Na3ScCl6 (R-3) | PBEsol | calculated band-gap energy 4.1 eV
C7H4F2Se (P21/m), at 0.5 GPa | r²SCAN+D3(BJ) (remark: doubtful: the cell isn't fully relaxed) | electron effective mass m* 1.40 m_0
tetragonal Sr2RhCdN (P4/mmm, #123) | WC | heat of formation -0.6 eV/atom
LiZrNiIn (P-43m) | SG4 | DOS within ~0.4 eV of E_F 0.539 states/eV per atom | E − E(F-43m ordering) 186.1 meV per atom
rhombohedral La2OSeF2 (R-3m, #166), at 4 gigapascals | r²SCAN | directional harmonic mean hole mass ⟨1/m_h*⟩⁻¹ 1.232 m_0
rhombohedral Ag2TeCl6 (R-3, #148), R-3-ordered, unlike-pair fraction 67% | rev-vdW-DF2 | volume 25 Å^3/atom
trigonal Ti6In2N (P-3m1, #164) | TM (remark: doubtful: the average over energy may be far from the value at the Fermi level itself, and can even change the other way) | DOS within ~0.2 eV of E_F 1.171 states/eV per atom
beta-Al2TiO5, uniaxial ε_[001] = +2%, ε_⊥ = 0 | MACE-MPA-0 (machine-learned potential) | total energy per atom referenced to zero strain 3.008 meV per atom | axial stress under uniaxial loading (tensile positive) 4.424 GPa
monoclinic Co2Pt3Ni3 (Cm, #8) | PBEsol+DMFT | largest paramagnetic-state d-shell local moment at long times 1.415 μ_B | highest instantaneous on-site magnetic moment of the d electrons 1.840 μ_B | ratio of the quasiparticle effective mass to the band mass 2.774
orthorhombic CBrN (Imm2, #44) | LDA (remark: without LO-TO splitting) | highest-frequency Γ mode without LO–TO splitting 2209 cm-1 [measured: CBrN (Pmmn): highest zone-centre phonon 2190 cm⁻¹ (polycrystal, 78 K, Raman)]
monoclinic Y5Nb2O12 (C2/m, #12) | MACE-MPA-0 (machine-learned potential) (remark: without LO-TO splitting) | highest-frequency Γ mode without LO–TO splitting 681 cm-1
orthorhombic LuZrSi2 (Amm2, #38) | PET-OMat-S (machine-learned potential) | volume 19 Å^3/atom
TiSnO4 (I-4m2) | r²SCAN | volume 13 Å^3/atom
trigonal Mo3S2Te4 (P3m1, #156) | rev-vdW-DF2 | heat of formation -0.3 eV/atom
Cs2BaCd2Se4 (C2/m) | SevenNet-0 (machine-learned potential) | B_0 14 GPa
alpha-oxygen (O), at 1.5 gigapascals | LDA | highest spin magnetic moment among all atomic sites 1.000 μ_B
tetragonal Y2PdAu3Ga4 (P-4m2, #115), using the Y2PdCu3Ga4 cell parameters | r²SCAN | calculated band-gap energy 0.0 eV
triclinic RuTeCl (P-1, #2), P-1-ordered, unlike-pair fraction 62% | rev-vdW-DF2 | heat of formation -0.2 eV/atom
cubic AgPd2Zn (Fm-3m, #225) | SCAN | volume 15 Å^3/atom
hexagonal VNiGe (P-6m2, #187) | BEEF-vdW | DOS within ~0.2 eV of E_F 1.077 states/eV per atom | Fermi velocity averaged over the Fermi surface 1.802 10⁵ m/s
tetragonal Ga2CS (I-42d, #122) | SevenNet-l3i5 (machine-learned potential) | heat of formation -0.2 eV/atom
BiAs7S12 (Pm) | r²SCAN+D3(BJ) (remark: doubtful) | directional harmonic mean hole mass ⟨1/m_h*⟩⁻¹ 1.260 m_0
trigonal SrScPt2Ga2 (P-3m1, #164) | r²SCAN | heat of formation -1.1 eV/atom
tetragonal CoIr5Si3 (I-4m2, #119) | HSE06 (remark: doubtful) | volume 14 Å^3/atom